Benchmark for Ce2RhIn8 (P4/mmm)

Band gap. Calculations give 0.00 eV with DFT (r2SCAN) and 0.00 eV with DFT (PBE). Experiment gives 0 eV (a metal, no gap).

Bulk modulus. Calculations give 66 GPa with DFT (r2SCAN) and 61 GPa with DFT (PBE). Measurements give 71.4 GPa (tetragonal Ho2CoGa8 type, powder, 295 K, high-pressure x-ray diffraction).

Volume. Calculations give 24.85 Å³/atom with DFT (PBE) and 24.5 Å³/atom with DFT (r2SCAN). Experiment gives 24.25 Å³/atom (298 K, diffraction).